At the HSE06@PBE level, GaAl2N3 [Cm] (-3.6% uniaxial strain along [100], other dimensions held) shows a calculated E<sub>g</sub> (direct) of 4.679 eV. Experimentally, GaAl2N3 (alloy, P63mc) has a band gap of 4.87 eV (film, optical transmittance and reflectance).
At the GGA-PBE level, a freestanding sheet of PtSSe (+1% biaxial strain in its plane) shows an E<sub>vac</sub> − E<sub>VBM</sub> of 5.88 eV.
According to LDA, C11b NbSi<sub>2</sub> (+1% biaxial strain in the (001) plane) (remark: without LO-TO splitting) has a highest Γ-point phonon frequency of 337 cm-1.
At the GFN1-xTB (tight binding) level, CdGa<sub>2</sub>O<sub>4</sub> spinel (+1% uniaxial strain along [110]) shows an atomic volume of 12.3 Å3/atom.
At the HSE06@PBE level, ordered Mg<sub>0.5</sub>Zn<sub>0.5</sub>O [P3m1, #156] (-3% uniaxial strain along [0001]) shows a calculated band-gap energy of 3.53 eV. Measurements on Mg0.5Zn0.5O (alloy) find a band gap of 4.5 eV (film).
At the GGA-PBEsol level, FeCr2O4 [Fd-3m] (-1% biaxial strain in the (001) plane) (remark: doubtful) shows an average DOS within approximately ±0.4 eV of the Fermi level of 0.452 states/eV per atom and a spin polarization P close to the Fermi level of 84.25 %.
According to GGA-PBEsol, LuNiP (lutetium nickel phosphide) [F-43m, #216] has a calculated E<sub>g</sub> (direct) of 1.181 eV.
According to LDA, VCl<sub>3</sub> (vanadium chloride) [R-3, #148] (at 2 GPa) has a net magnetic moment μ of 0.50 μB/atom.
At the GGA-PBE level, La<sub>2</sub>FeIn<sub>6</sub>Sn<sub>2</sub> intermetallic [P4/mmm, #123] shows an atomic volume of 25.7 Å3/atom.
At the SevenNet-0 (machine-learned potential) level, SrMg<sub>2</sub>CO [P3m1, #156] (-0.8% biaxial strain in the (10-10) plane) shows an atomic volume of 15.7 Å3/atom.
According to r²SCAN, Ta3Nb5N8 [P3m1] (-3% biaxial strain in the (0001) plane) has an average DOS within approximately ±0.4 eV of the Fermi level of 0.066 states/eV per atom, an elastic strain energy of 52.35 meV per atom and an avg. in-plane stress (+ = tension) of -26.78 GPa.
According to GGA-PBEsol, CuAl intermetallic [Pm-3m, #221] (remark: without LO-TO splitting) has a highest Γ-point phonon frequency of 254 cm-1.
According to GGA-PBE, TiSiO4 [Cmmm] (+1.6% biaxial strain in the (001) plane, other dimensions held) has an elastic strain energy of 6.409 meV per atom and an avg. in-plane stress (+ = tension) of 7.041 GPa.
According to r2SCAN+SOC, a freestanding sheet of MoReS<sub>4</sub> (molybdenum rhenium sulfide) (+1.5% biaxial strain in its plane) has an average DOS within approximately ±0.2 eV of the Fermi level of 0.493 states/eV per atom.
At the PET-OMat-S+D3(BJ) (machine-learned potential) level, Ga2SeS [P3m1] (P3m1 order with 0% unlike pairs) shows an energy relative to the P-6m2 ordering with 33% unlike pairs of -0.025 meV per atom.
According to GGA-PBEsol, TaFeGe (tantalum iron germanide) [P-62m, #189] has a ρ of 12.49 g/cm³, an average nearest-neighbor distance ⟨d<sub>NN</sub>⟩ of 2.465 Å, a lattice parameter a of 6.178 Å, a c-axis lattice parameter of 3.732 Å and a ⟨d<sub>NN</sub>⟩ (Ta site, 11-fold coordination) of 2.770 Å.